Simulation summary

Al1 Mo1 O7 V1 (space group Pnma) | DFT (r2SCAN) | computed least direct gap: 2.61 eV
B1 C1 Na1 (space group R3m) | hybrid DFT (HSE06) | computed least direct gap: 1.12 eV
MgV4O5 (space group C2/m) | DFT (r2SCAN) | computed least direct gap: 1.85 eV
Ca1 Cd1 O2 (space group P63/mmc) | r2SCANh | computed least direct gap: 3.35 eV | density: 5.76 g/cm³ [lab value: Cd0.5Ca0.5O (alloy, Fm-3m): optical gap 2.83 eV]
Ga2 Te3 (space group Imm2) | hybrid DFT (HSE06) | computed least direct gap: 1.18 eV
Cs2 O6 Pa1 Ta1 (space group Fm-3m) | hybrid DFT (HSE06) | computed least direct gap: 4.63 eV
Be1 Ge1 N2 (space group Pmc21) | hybrid DFT (HSE06) | computed least direct gap: 4.81 eV [lab value: band gap 4.9 eV (powder, diffuse reflectance)]
Cl4 K1 Y1 (space group P2/c) | r2SCAN0 | computed least direct gap: 7.59 eV | density: 2.32 g/cm³ | energy above competing phases: 21 meV/atom
Ca1 K4 Mo2 S6 (space group C2) | DFT (r2SCAN) | computed least direct gap: 1.52 eV
B1 Fe1 Mn1 O4 (space group Pnma) | hybrid DFT (HSE06) | computed least direct gap: 2.16 eV | density: 4.65 g/cm³
Ag1 Cd3 K1 S4 (space group Cm) | hybrid DFT (HSE06) | computed least direct gap: 1.66 eV
SnH4 (space group I4/mmm) | hybrid DFT (HSE06) | computed least direct gap: 3.05 eV
LiCr2AsO6 (space group R3) | r2SCAN+U | computed least direct gap: 2.92 eV
Al2 Cr1 S4 (space group I4/m) | r2SCAN+rVV10 | computed least direct gap: 2.20 eV
Cl8 Re1 Sn1 (space group P2) | r2SCAN+rVV10 | computed least direct gap: 1.30 eV
Cs1 F6 In1 Zn2 (space group Fm-3m) | hybrid DFT (HSE06) | computed least direct gap: 4.95 eV | density: 5.52 g/cm³ | energy above competing phases: 76 meV/atom